Calculated properties

Task: estimate the PBE result for a 2D sheet of HfSSe.
Answer: lattice constant a 3.722 angstrom and out-of-plane distance between the outermost atoms 3.018 angstrom

Task: estimate the PET-OMAD-S (machine-learned potential) result for NaCl-type AlAs.
Answer: atomic volume 18 A^3/atom
In experiments on AlAs (F-43m), the volume is 22.67 Å³/atom (diffraction).

Q: What does PBEsol give for the (010) face of W₂VCN₂ [#38] (4.3 Å slab)?
A: The surface energy γ is 3.2 J/m².

Task: estimate the PBE+D3(BJ) result for a 2D sheet of SnNbSeS₃ [#6] (2-layer).
Answer: average distance from each atom to its closest neighbor 2.497 angstrom, out-of-plane distance between the outermost atoms 8.819 angstrom and mean spacing of neighbouring layers 5.754 angstrom

Task: estimate the LDA result for the (001) face of TiGeSi [#15] (10.9 Å slab).
Answer: work function 4.0 eV

Task: estimate the PBEsol result for Ruddlesden–Popper Nb₂SrLi₂O₇ [#63].
Answer: average electron effective mass 0.45 m_0

Task: estimate the HSE06@PBE result for the (001) face of Si [#12] (hydrogen-terminated film, 11.0 Å thick).
Answer: calculated bandgap energy 1.8 eV
In experiments on bulk Si (cubic, Fd-3m), the band gap is 1.12 eV (298 K).

Q: What does revPBE+D3(BJ) give for a (0001)-oriented slab of Si₃N₄ (approximately 7 Å thick, with Sb on the outermost N sites)?
A: The ionisation energy is 5.0 eV.

Task: estimate the PBE result for a 2D sheet of skippenite (Bi₂Se₂Te) [#166] (3-layer).
Answer: E_vac − E_CBM 4.8 eV

Task: estimate the HSE06 result for a sheet of PbGeS2.
Answer: calculated bandgap energy 2.0 eV

Task: estimate the r²SCAN+D3(BJ)-ATM result for ordered GaP₀.₅Sb₀.₅ [#122].
Answer: mean high-frequency relative permittivity 12.08 and n∞ (orientational average) 3.476

Q: What does HSEsol give for a neutral Te vacancy in PdTe2 [Pa-3] (24-atom cell)?
A: The calculated HOMO-LUMO gap is 0.000 eV.

Q: What does LDA give for the (101̄0) face of wurtzite InN [#186] (12.3 Å slab)?
A: The E_vac − E_CBM is 5.3 eV.
Measurements on InN (P63mc) find an electron affinity of 5.8 eV (approximate value).

Task: estimate the MACE-MPA-0 (machine-learned potential) result for a v_P (q = 0) center (site 2 of 3) in ordered NbAs₀.₂₅P₀.₇₅ [#8] (24-atom host supercell, chemical potentials taken from the elemental phases).
Answer: formation energy E_f 3.4 eV

Task: estimate the rSCAN result for MgAl₂TiN₄ (magnesium aluminum titanium nitride) [#187] (remark: doubtful: it includes the strain energy of another functional's geometry).
Answer: ΔHf -1.3 eV per atom

Q: What does LDA give for the (11-20) surface of Ge3C [P3m1] (7.1 Å film)?
A: The average distance from each atom to its closest neighbor is 2.062 angstrom, the slab thickness between the outermost nuclei is 6.812 angstrom and the minimum nearest-neighbour distance is 1.892 angstrom.